Simulation summary

When SnGe2Se3 (Cm) is calculated with MACE-MPA-0 (machine-learned potential), the mean atomic volume is 25.2 Å3/atom.
We ran GFN1-xTB (tight binding) on C7Sn (Cm) (remark: doubtful: it relaxed to a cell whose proportions differ from the given one's by over 8%) and found that its mean atomic volume is 9.1 Å3/atom.
As measured, SiSe2 (Ibam) has a volume of 28.28 Å³/atom (diffraction). We ran PET-OMat-S+D3(BJ) (machine-learned potential) on tetragonal SiSe2 (P42/mnm, No. 136) and found that its mean atomic volume is 20.9 Å3/atom.
When monoclinic InAu7O4 (C2/m, No. 12) is calculated with DFT (PBE), the mean atomic volume is 19.3 Å3/atom.
Experiment gives GaN (P63mc) a volume of 11.52 Å³/atom (diffraction). When wurtzite GaN (P63mc) is calculated with DFT (PBE), the mean atomic volume is 11.9 Å3/atom.
We ran PBE+U on orthorhombic NaMnZn2F7 (Imma, No. 74) and found that its mean atomic volume is 12.7 Å3/atom.
We ran MACE-MPA-0 (machine-learned potential) on monoclinic CrTi2VC4 (C2/m, No. 12) and found that its mean atomic volume is 9.2 Å3/atom.
When tetragonal ordered In0.5Al0.5YN2 (P-4m2, No. 115) (under uniaxial strain of -1% in the [100] direction) is calculated with SevenNet-l3i5+D3(BJ) (machine-learned potential), the mean atomic volume is 14.9 Å3/atom.